DFT results

When the neutral Hg vacancy (VHg) in orthorhombic CaHg in Cmmm, #65 ((110)-oriented, in-plane biaxial strain of +1%, supercell size 32 atoms) is calculated with DFT-PBEsol, the density of states within about 0.4 eV of the Fermi level is 0.619 states/eV per atom.
When a two-dimensional (2D) nanosheet of rhombohedral GeSb2S2Te2 in R3m, #160 (layer count 1) is calculated with DFT (LDA) (remark: doubtful), the electron affinity is 4.5 eV.
When SrTiO3 (cubic perovskite, Pm-3m) is measured, the ionisation energy is 7.5 eV ((001) face, photoelectron spectroscopy). When a (100)-oriented antiferrodistortive strontium titanate surface (film thickness 8.2 Å) is calculated with DFT-PBEsol, the ionization energy is 6.2 eV.
When a two-dimensional (2D) nanosheet of monoclinic indium monoselenide (3 layers thick) is calculated with PBE+D3(BJ), the ionization energy is 5.5 eV.